trigonal magnesium tin telluride (MgSn₂Te₃) (P3̄m1), (011̄2) slab by r2SCAN+rVV10 → ionization potential (IP) 4.21 eV
scheelite ZrGeO₄, temperature: 300 by Boltzmann equation in r2SCAN → orientation-averaged phonon thermal conductivity at 300 K from r²SCAN Boltzmann transport calculations 13.27 W/(m K), lattice thermal conductivity along the least conductive direction at 300 K (BTE, r2SCAN) 9.53 W/(m K), lattice thermal conductivity anisotropy ratio κ_max/κ_min at 300 K (BTE, r2SCAN) 1.59, average phonon linewidth-to-frequency ratio at 300 K from the Boltzmann transport equation with r2SCAN 1.10 %, ratio of coherence conductivity κc to total lattice thermal conductivity κL at 300 K (BTE with the r2SCAN functional) 2.93 %
orthorhombic thallium indium fluoride (TlInF₆) (Pmn2₁), carriers: electrons by PBEsol, with HSE06's band energies → electron mobility along the highest-mobility axis (full matrix elements) 53 cm²/(V s), n-type weighted mobility μn(md*/m0)^(3/2) 12 cm²/(V s), electron momentum relaxation time 11 fs, n-type Seebeck coefficient magnitude predicted by that model for 10¹⁸ carriers/cm³ 330 μV K⁻¹, acoustic phonon contribution to electron resistivity (to the nearest 5%) 0.00 %, electron density-of-states effective mass (HSE06) 0.39 m_e
FeO (I-4m2) by r2SCAN+U → formation energy per atom -1.37 eV atom⁻¹ [lab value: FeO (Fm-3m): formation enthalpy -272 kJ/mol (powder, tabulated thermochemical value)]
cubic ordered BeTe₀.₂₅Se₀.₇₅ (P4̄3m) by r2SCAN+rVV10 → formation energy per atom -0.79 eV atom⁻¹
KNa5AlAs3 (P21/c) by DFT (r2SCAN) → total magnetic moment per atom 0.00 μB/atom
orthorhombic lanthanum technetium oxide (LaTcO₅) (Cmcm) by r2SCAN with independent particles and HSE06's gap, at long wavelengths → long-wavelength birefringence in the independent-particle approximation 0.138, zero-frequency IPA refractive index n(0) 2.14
cubic AlP₃N₆ (Ia3̄) by DD-RSH-CAM → calculated band gap 4.39 eV
orthorhombic zinc sulfide (ZnS) (Pnma) by r2SCAN+D4 → density 3.94 g/cm3 [lab value: ZnS (phase not stated): density 4.06 g/cm³ (298 K)]
orthorhombic titanium tantalum oxide (TiTaO₄) (Pmn2₁), double counting: following, bands: r2scan, kelvin: 600, wavelength: 5000 by r2SCAN+DMFT at 600 K with no U on the anions, paramagnetic, from the conductivity under 0.5 eV → ħω_p (DMFT, σ(ω) integrated from 0 to 0.5 eV) 2.70 eV
triclinic niobium vanadium oxide (Nb₂V₄O₉) (P1̄) by r2SCAN+U → total magnetic moment per atom 0.00 μB/atom
hexagonal YAlO₃ (P6₃/mmc) by DFT (r2SCAN) → bulk modulus B 188 GPa [lab value: YAlO3 (Pnma): bulk modulus 192 GPa]
tetragonal Li₅Al₃B₂Te₁₀ (I4̄), gap: own, wavelength: 532, thickness: 500 by r2SCAN with independent particles and B3LYP's gap, at long wavelengths → zero-frequency IPA refractive index n(0) 2.40, long-wavelength birefringence in the independent-particle approximation 0.027
rhombohedral CuBe₄O₄F (R3̄m), temperature: 300, grain: 20 by r2SCAN+U → maximum directional κL at 300 K from the r2SCAN+U phonon Boltzmann transport equation 131.90 W/(m K), average lattice thermal conductivity of the isotopically pure crystal at 300 K (BTE, r2SCAN+U) 104.77 W/(m K), r2SCAN+U BTE 4ph share of heat-carrying phonon scattering at T = 300 K 8.1 %, thermal-conductivity-weighted median phonon mean free path Λ50 at 300 K (Boltzmann transport, r2SCAN with Hubbard U) 56.0 nm, lattice thermal conductivity along the a axis at 300 K from the Boltzmann transport equation with r2SCAN+U 131.90 W/(m K), b-axis lattice thermal conductivity κl at T = 300 K from Boltzmann transport theory at the r²SCAN+U level 131.90 W/(m K)
rhombohedral GeSb₂Te₄ (R3m) by r2SCAN+rVV10 (remark: without spin-orbit coupling) → calculated band gap 0.25 eV
Li5SrMgBi2Sb (R3m) by derived from AMSET without the carriers' screening of phonons (r2SCAN's bands fitted to HSE06's, with spin-orbit coupling), and from the phonons' Boltzmann equation (r2SCAN+rVV10) → figure of merit zT at 600 K and optimal electron doping, with κl scaled from its 300 K value 0.99